ZnC3H9P2O6N·H2O (P-1): theory against experiment

Volume
- calculated, r²SCAN+rVV10: 8.89 Å³/atom
- calculated, HSE06+D3: 8.98 Å³/atom
- experiment: 9.20 Å³/atom (110 K, diffraction)